DFT results

At the DFT (LDA) level, GaSe (space group F-43m) shows a density of states within about 0.2 eV of the Fermi energy of 0.693 states/eV per atom, a mean Fermi speed of 4.373 10⁵ m/s and a ΔE relative to P-6m2 of 403.9 meV/atom. At the TPSS level, AlVC2 (space group P3m1) shows a density of states within about 0.2 eV of the Fermi energy of 0.212 states/eV per atom. At the MS2 level, C15 ZrZn2 (space group Fd-3m) shows a formation energy per atom of -0.33 eV atom⁻¹. In the lab, it shows a formation enthalpy of -148 kJ/mol, or -0.512 eV/atom (298 K). At the DFT-PBE level, MoN (space group F-43m) shows a density of states within about 0.2 eV of the Fermi energy of 1.081 states/eV per atom, a mean Fermi speed of 3.723 10⁵ m/s and a ΔE relative to P63/mmc of 324.1 meV/atom. At the DFT-PBE level, Mg5S2SeTe2 (space group I-4m2) shows a ΘD (elastic) of 244.8 K. At the DFT-PBEsol level, Mg2ScNbO6 (space group P4/mmm) shows a mean atomic volume of 12.4 Å³/atom. According to DFT (LDA), gamma-P3N5 has a calculated Eg^dir of 3.139 eV. At the GLLB-SC level, t-ZrO2 (+0.75% biaxial strain in the (110) plane) shows a calculated Eg^dir of 7.228 eV. Experimentally, ZrO2 (tetragonal, P42/nmc) has a smallest direct gap of 5.87 eV (film, nanostructure, 5 nm layers in Al2O3 nanolaminate, Al2O3 absorption subtracted, optical transmission and reflection). At the PBE+U level, Na3Li4VO6 (space group R3) shows a formation energy per atom of -2.02 eV atom⁻¹. According to DFT-PBE, YInGaN3 (space group C2/m) (on the lattice of YInAlN3) has a harmonic mean of the directional hole effective masses of 0.645 m₀. According to DFT-PBEsol, InGaPAs (space group Pm) (+1.2% biaxial strain in the (100) plane) has an elastic strain energy of 1.924 meV/atom and a half-trace of the in-plane stress tensor (compression negative) of 1.172 GPa. At the DFT-r2SCAN level, Pd4SiGe3 (space group Pm) shows a density of states within about 0.2 eV of the Fermi energy of 0.238 states/eV per atom. According to DFT-r2SCAN, NiAl5 (space group C2/m) (+4.5% biaxial strain in the (001) plane, other dimensions held) (remark: doubtful) has an elastic strain energy of 42.10 meV/atom. At the DFT (LDA) level, TiMo2ReS8 (space group P3m1) (remark: doubtful: the smearing may have much effect on the result) shows a total magnetic moment per atom of 0.00 μ_B/atom. According to PW91, W2IrAg (space group Pmm2) has a density of states within about 0.2 eV of the Fermi energy of 0.678 states/eV per atom and a mean Fermi speed of 3.917 10⁵ m/s. At the DFT-PBE level, delafossite-type CuTaN2 (+1.6% biaxial strain in the (10-10) plane) shows a calculated Eg of 0.47 eV. When unstrained CuTaN2 (delafossite, R-3m) is measured, the band gap is 1.5 eV (powder, diffuse reflectance). At the PET-OMat-S (machine-learned potential) level, sudburyite (PdSb) shows a mean atomic volume of 21.1 Å³/atom. When it is measured, the volume is 20.10 Å³/atom (diffraction). At the DFT-PBEsol level, a sheet of GeSSe (remark: doubtful) shows a work function Φ of 5.86 eV. According to PBE+D3(BJ), trigonal Se (space group P3221) (+1.6% biaxial strain in the (0001) plane) has an out-of-plane strain normal to (0001) of -0.854 %. According to PET-OMAD-S (machine-learned potential), LiPt6Mg (space group P4/mmm) has a Voigt–Reuss–Hill shear modulus of 87.13 GPa, a Young's modulus (Voigt–Reuss–Hill average) of 224.9 GPa, an elastic stiffness constant C11 of 261.2 GPa, an elastic stiffness constant C12 of 136.0 GPa, an elastic stiffness constant C13 of 139.5 GPa and an elastic stiffness constant C33 of 259.6 GPa. According to MACE-MPA-0 (machine-learned potential), WSiGe (space group P3212) (+1.5% uniaxial strain along [0001]) has a lowest zone-center optical phonon frequency (negative if imaginary) of 102.4 cm-1. At the DFT-PBE level, Nb3Mo3Co7 (space group R3m) (-1% uniaxial strain along [0001]) shows a density of states within about 0.4 eV of the Fermi energy of 1.259 states/eV per atom, an elastic strain energy of 1.622 meV/atom and a uniaxial stress σ (positive in tension) of -3.995 GPa. At the DFT-r2SCAN level, La2NiO4 (space group Fmmm) (+6.75% shear strain between [001] and [110]) shows a mean nearest-neighbor separation of 2.130 Å and a shortest La–X distance (X in the first shell) of 2.335 Å. According to DFT-PBEsol, Ni7Ge2Si2 (space group P3m1) (at 8 GPa) has a unit-cell parameter a of 3.842 Å, a unit-cell parameter c of 9.632 Å, a mass per unit volume of 8.256 g/cc, a mean nearest-neighbor separation of 2.278 Å, a shortest Ge–X distance (X in the first shell) of 2.219 Å and a first-shell Ge bond distance (max.) of 2.645 Å.